When rhombohedral MnRu<sub>3</sub>Si<sub>4</sub> (space group No. 146) is calculated with DFT (PBEsol), the average volume per atom is 12 A^3/atom. When trigonal Te<sub>2</sub>S<sub>3</sub> (space group No. 154) is calculated with r2SCAN meta-GGA, the average volume per atom is 30 A^3/atom. We ran r2SCAN meta-GGA on Sc2ZrO5 (space group P21/c) and found that its average volume per atom is 12 A^3/atom. When triclinic Ba<sub>2</sub>Si(BF<sub>4</sub>)<sub>2</sub>F<sub>6</sub> (space group No. 1) is calculated with r2SCAN meta-GGA, the average volume per atom is 13 A^3/atom. When monoclinic La<sub>2</sub>FeS<sub>4</sub> (space group No. 13) is calculated with r2SCAN+rVV10, the average volume per atom is 24 A^3/atom. We ran r2SCAN meta-GGA on CaGe8 (space group P63mc) and found that its average volume per atom is 23 A^3/atom. We ran r2SCAN+rVV10 on monoclinic ScB<sub>3</sub>S<sub>6</sub> (space group No. 14) and found that its average volume per atom is 20 A^3/atom. When tetragonal Cs<sub>8</sub>TeSe<sub>3</sub> (space group No. 139) is calculated with r2SCAN meta-GGA, the average volume per atom is 52 A^3/atom. We ran HSE06 hybrid DFT on monoclinic BeAl<sub>2</sub>GeN<sub>4</sub> (space group No. 7) and found that its average volume per atom is 10 A^3/atom. We ran r2SCAN+rVV10 on triclinic InTaS<sub>4</sub> (space group No. 1) and found that its average volume per atom is 23 A^3/atom. We ran r2SCAN+rVV10 on orthorhombic BaZrSeS<sub>2</sub> (space group No. 62) and found that its average volume per atom is 25 A^3/atom. When La3O4F (space group R-3m) is calculated with r2SCAN meta-GGA, the average volume per atom is 16 A^3/atom. We ran r2SCAN meta-GGA on La4RhH8 (space group Pm-3m) and found that its average volume per atom is 15 A^3/atom. When hexagonal manganese(II) telluride is calculated with r2SCAN+rVV10, the average volume per atom is 24 A^3/atom. In experiments on it, the volume is 24.89 Å³/atom (diffraction). When GeV4S8 (space group F-43m) is calculated with r2SCAN+rVV10, the average volume per atom is 18 A^3/atom. When orthorhombic TiV<sub>2</sub>O<sub>4</sub> (space group No. 74) is calculated with r2SCAN+U, the average volume per atom is 11 A^3/atom.